[DFT (r2SCAN)] InSn (space group Cmme): density of states within about 0.2 eV of the Fermi energy = 0.441 states/eV per atom, average Fermi velocity = 11.03 10⁵ m/s
[PBE+D3(BJ)] Janus SSeSn, +2.4% (0001) biaxial strain: strain along the (0001) plane normal = -2.711 %
[DFT-PBEsol] orthorhombic titanium orthosilicate (space group Cmmm): incompressibility = 257 GPa
[LAK] rhombohedral Cd₂GeO₆Pb (space group R3): theoretical Eg = 0.7 eV
[DFT (LDA)] PtS (space group P42/mmc): mean atomic volume = 18 A^3/atom; vs lab value: volume = 18.36 Å³/atom (diffraction)
[DFT-PBEsol] HfZr2TiO8 (space group C222): cell parameter a = 5.560 angstrom, lattice parameter b = 10.39 angstrom, unit-cell parameter c = 5.566 angstrom, volumetric mass density = 5.545 g/cm3, mean nearest-neighbour distance = 2.005 angstrom, minimum first-shell distance around Ti = 1.956 angstrom
[DFT-PBE] orthorhombic barium metatitanate: cell parameter a = 3.980 angstrom, lattice parameter b = 5.773 angstrom, unit-cell parameter c = 5.818 angstrom, volumetric mass density = 5.794 g/cm3, mean nearest-neighbour distance = 2.069 angstrom, minimum first-shell distance around Ti = 1.855 angstrom; vs lab value: a = 3.99, b = 5.669, c = 5.682 Å (diffraction, on the paper's own axes); BaTiO3 (P4mm): density = 6.017 g/cm³ (theoretical (fully dense) density)
[HSE06@PBE] tetragonal KLaO₆Sn₂ (space group P4/mmm): theoretical Eg^dir = 3.748 eV
[DFT-PBE] hexagonal trisodium antimonide (space group P6₃/mmc), under 1 GPa pressure: theoretical Eg^dir = 0.572 eV; vs lab value: Na3Sb (hexagonal, P63/mmc): band gap = 1.1 eV (n-type photocathode)
[PBE0@PBE] BNO₂, two-dimensional crystal, uniaxial strain εyy = +1%, y in-plane and ⊥ shortest lattice vector (remark: doubtful): conduction band minimum below the vacuum level = 5.8 eV
[DFT-PBEsol] rhombohedral ordered Ge₀.₁₂₅Si₀.₈₇₅ (space group R3m), -0.75% (0001) biaxial strain: mh* (harmonic average over directions) = 0.203 m_0, E_strain = 1.594 meV per atom, average in-plane stress (tensile positive) = -1.645 GPa
[DFT-PBE] tetragonal BaHf₄O₁₂PbSr₂ (space group I4/mmm), -0.5% (001) biaxial strain: electron effective mass m* = 0.79 m_0
[r2SCAN0] orthorhombic ordered Hf₀.₂₅Ti₀.₇₅O₂ (space group Cmmm), fixed GeTi₃O₈ cell: theoretical Eg = 4.8 eV
[DFT (LDA)] orthorhombic GeSc₂Se₂Te₂ (space group Imm2), -3% biaxial (001) strain at constant perpendicular cell length (remark: doubtful): maximum distance from Te to its first-shell neighbors = 2.903 angstrom
[DFT-PBE] hexagonal In₃La₅ (space group P6₃/mcm): lowest zone-center optical phonon frequency (negative if imaginary) = -78.65 1/cm
[DFT (LDA)] tetragonal BaO₄VZn (space group I4mm), under 5 GPa pressure: mean atomic volume = 13 A^3/atom
[DFT-PBEsol] hexagonal Al₃C₄Nb₂ (space group P6₃/mmc): formation energy from the elements = -0.3 eV/atom
[PET-OMat-S (machine-learned potential)] trigonal FeNi₂Pt (space group P3̄m1): lowest zone-center optical phonon frequency (negative if imaginary) = 65.75 1/cm
[DFT-PBEsol] CsBC7 (space group Amm2): mean atomic volume = 15 A^3/atom
[DFT (r2SCAN)] wurtzite boron nitride (remark: without LO-TO splitting): highest optical phonon frequency at Γ = 1143 1/cm; vs lab value: BN (hexagonal, AA' stacking, P63/mmc): highest zone-centre phonon = 1366 cm⁻¹ (Raman spectroscopy)
[DFT-PBEsol] Hf2Zr2Si3Ge (space group Pm), -2.4% biaxial strain in the (001) plane: density of states within about 0.2 eV of the Fermi energy = 0.266 states/eV per atom, E_strain = 17.21 meV per atom, average in-plane stress (tensile positive) = -6.878 GPa
[GLLB-SC] baddeleyite-type hafnium(IV) oxide, under 6 GPa pressure: electron effective mass m* = 1.31 m_0
[DFT-PBE] monoclinic HHf₂NaO₅ (space group Cm): electron effective mass m* = 0.60 m_0
[SevenNet-0+D3(BJ) (machine-learned potential)] wurtzite carborundum, from an initial WZ structure: formation energy from the elements = -0.3 eV/atom; vs lab value: SiC (phase not stated): formation enthalpy = -65.3 kJ/mol (298 K)
[DFT (LDA)] tetragonal Co₂Fe₂Pt (space group I4mm) (remark: doubtful): formation energy from the elements = 0.0 eV/atom
[DFT-PBEsol] rhombohedral CGeSiSn (space group R3m): cell parameter a = 3.725 angstrom, unit-cell parameter c = 18.36 angstrom, volumetric mass density = 5.226 g/cm3, mean nearest-neighbour distance = 2.094 angstrom, minimum first-shell distance around Si = 1.889 angstrom, maximum distance from Si to its first-shell neighbors = 1.889 angstrom
[DFT-PBEsol] monoclinic Al₄F₃N₃ (space group C2), +2% biaxial (001) strain at constant perpendicular cell length: mh* (harmonic average over directions) = 2.079 m_0
[DFT (LDA)] tetragonal CsLiO₄Te (space group I4̄): electron effective mass m* = 0.65 m_0
[DFT-PBE] rhombohedral ordered Ga₀.₅Al₀.₅P (space group R3m), under 0.5 GPa pressure: cell parameter a = 3.888 angstrom, unit-cell parameter c = 19.04 angstrom, volumetric mass density = 3.170 g/cm3, mean nearest-neighbour distance = 2.379 angstrom
[MACE-MPA-0 (machine-learned potential)] tetragonal ordered Ba₀.₅Ca₀.₅Hf₀.₅Zr₀.₅O₃ (space group I4̄), -0.5% (100) biaxial strain: mean atomic volume = 14 A^3/atom
[MACE-MPA-0 (machine-learned potential)] ZnCdGaAl3O8 (space group R3m), +1.5% biaxial strain in the (0001) plane, other dimensions held: E_strain = 5.789 meV per atom, average in-plane stress (tensile positive) = 5.639 GPa
[DFT-PBEsol] tetragonal HgK₂O₂ (space group I4/mmm), -1% (110) biaxial strain: cell parameter a = 3.870 angstrom, unit-cell parameter c = 13.72 angstrom, volumetric mass density = 5.021 g/cm3, mean nearest-neighbour distance = 2.208 angstrom, minimum first-shell distance around K = 2.581 angstrom, maximum distance from K to its first-shell neighbors = 2.783 angstrom; vs lab value: unstrained HgK2O2 (I4/mmm): a = 3.928, c = 13.88 Å (diffraction)